First-principles data

| Formula | Symmetry | System | experimental value | Method | Remark | Result |
|---|---|---|---|---|---|---|
| Ga2AlP2As | P3m1 | S substituting for P (site 3 of 4), 1 in 12 | - | DFT-r2SCAN | doubtful | calculated widest gap near the Fermi level 1.065 eV |
| CdTiTeO6 | P312 | - | - | DFT-HSE06 | - | calculated widest gap near the Fermi level 3.710 eV; calculated gap between filled and empty levels 3.710 eV |
| cubic KTaO3 | - | substitutional Pd on the Ta site (Pd_Ta), on 1 of 7 sublattice sites | undoped KTaO3 (perovskite, Pm-3m): band gap 3.6 eV | DFT-HSE06 | doubtful: the moment doesn't fit the electron count, so bands are partly filled on this k-mesh | calculated widest gap near the Fermi level 2.917 eV; calculated gap between filled and empty levels 0.000 eV; net spin moment of the cell 0.507 μB; largest spin moment on one atom 0.031 μB |
| zinc-blende CdS | F-43m | Ge substituting for S, 1 in 16 | undoped CdS (sphalerite, F-43m): band gap 2.42 eV (298 K) | DD-PBE0 | doubtful | calculated widest gap near the Fermi level 0.540 eV |
| C-type La2O3 | - | substitutional Eu on the La site (Eu_La) (site 1 of 2), on 1 of 16 sublattice sites | La2O3 (C-form, Ia-3): optical gap 5.6 eV (film, onset of strong absorption, UV absorption edge) | r²SCAN+SOC | - | calculated widest gap near the Fermi level 2.420 eV; calculated gap between filled and empty levels 0.817 eV |
| Ga2Al3BAs6 | Cm | - | - | M06-HF | - | calculated widest gap near the Fermi level 5.732 eV; calculated gap between filled and empty levels 5.732 eV |
| Rb2TeBr6 | I4/m | substitutional Se on the Br site (Se_Br) (1-fold site), on 1 of 24 sublattice sites | undoped Rb2TeBr6 (Fm-3m): band gap 2.19 eV (experimental optical value tabulated in a review) | r²SCAN0 | - | calculated widest gap near the Fermi level 1.858 eV; net spin moment of the cell 1 μB; largest spin moment on one atom 0.244 μB |
| Zr3Ge2SiN8 | Imm2 | - | - | HSE03 | - | calculated widest gap near the Fermi level 1.992 eV; calculated gap between filled and empty levels 1.992 eV |
| Rb3KS2 | P-4m2 | Br substituting for S, 1 in 8 | - | DFT-r2SCAN | - | calculated widest gap near the Fermi level 2.094 eV; calculated gap between filled and empty levels 0.000 eV |
| MgCd3Zn2O6 | Pm | neutral O vacancy (V_O) (site 3 of 6), supercell of 24 atoms | - | DFT-r2SCAN | - | calculated widest gap near the Fermi level 1.168 eV; calculated gap between filled and empty levels 1.168 eV |
| Ga4GeSb2Te | I-42m | - | - | DFT-HSE06 | - | calculated widest gap near the Fermi level 0.855 eV; calculated gap between filled and empty levels 0.855 eV |
| LiTl2SbCl6 | C2/m | Ti substituting for Sb, 1 in 4 | - | RS-DDH | - | calculated widest gap near the Fermi level 3.790 eV; calculated gap between filled and empty levels 3.790 eV; net spin moment of the cell 1 μB; largest spin moment on one atom 0.895 μB |